Experiment gives Si (Fd-3m) a shear modulus of 67 GPa (polycrystal, 298 K), a Young's modulus of 160 GPa (roughly) and a Poisson's ratio of 0.22 (298 K). AM05 predicts that beta-tin silicon has a density of states within about 0.2 eV of the Fermi energy of 0.353 states/eV per atom, an average band velocity magnitude at EF of 12.75 10⁵ m/s, a modulus of rigidity (Hill average) of 52.46 GPa, a Hill Young's modulus EH of 136.8 GPa, a total energy with respect to the Cmcm structure of 72.59 meV/atom and a polycrystalline Poisson's ratio ν (Hill average) of 0.304.